Simulation summary

formula  symmetry  system  expt.  theory  remark  ω_max(Γ) [1/cm]
monoclinic sodium lithium gold sulfide (Na₆LiAuS₄)  C2/m  -  -  PBE  without LO-TO splitting  490
orthorhombic magnesium cobalt oxide (MgCo₂O₃)  Cmc2₁  -  -  rigid-ion Morse (force field)  without LO-TO splitting  646
MoP  P-6m2  -0.8% uniaxial strain along [0001]  unstrained MoP (P-6m2): highest zone-centre phonon = 409 cm⁻¹ (single crystal, Raman at room temperature)  SevenNet-0 (machine-learned potential)  without LO-TO splitting  332
Ba3Y2S6  I4/mmm  -  -  PET-MAD-S 1.6+D3(BJ) (machine-learned potential)  without LO-TO splitting  379
Sr2SnTiO6  I4/m  -  -  PBEsol  without LO-TO splitting  784
rhombohedral ordered Sn₀.₁₂₅Si₀.₈₇₅  R3  under 1.5 GPa  -  GFN1-xTB (tight binding)  without LO-TO splitting  475
orthorhombic intermetallic Cu₅AuSn₂  Amm2  -  -  PET-OMat-S (machine-learned potential)  without LO-TO splitting  198
BTaO4  I41/amd  -  -  PBEsol  without LO-TO splitting  987
tetragonal KTi₂CP  P4mm  -2.25% (110) biaxial strain, out-of-plane dimension fixed  -  MACE-MPA-0 (machine-learned potential)  without LO-TO splitting  441
PbSnO2  P4mm  +2% uniaxial strain along [001]  -  PBE+D3  without LO-TO splitting  431
cubic NaLiSiH₆  F4̄3m  +1% uniaxial deformation along [111], cell otherwise fixed  -  PET-OMAD-S (machine-learned potential)  without LO-TO splitting  1855
orthorhombic ordered Cd₀.₂₅Zn₀.₇₅O  Amm2  biaxial ε∥ = +3%, (001) plane  -  SevenNet-l3i5+D3(BJ) (machine-learned potential)  without LO-TO splitting  524
hexagonal tungsten phosphide (WP)  P6̄m2  with the lattice vectors of NbP  -  r²SCAN  without LO-TO splitting  345
tetragonal ordered Si₀.₅Ge₀.₂₅Sn₀.₂₅  P4̄m2  +2% (001) biaxial strain, out-of-plane dimension fixed  -  PET-MAD-S 1.6 (machine-learned potential)  without LO-TO splitting  359
WSTe  -  2D slab  -  Stillinger-Weber (force field)  without LO-TO splitting  484
hexagonal copper calcium phosphide (CuCaP)  P6̄2m  -  -  PBEsol  without LO-TO splitting  324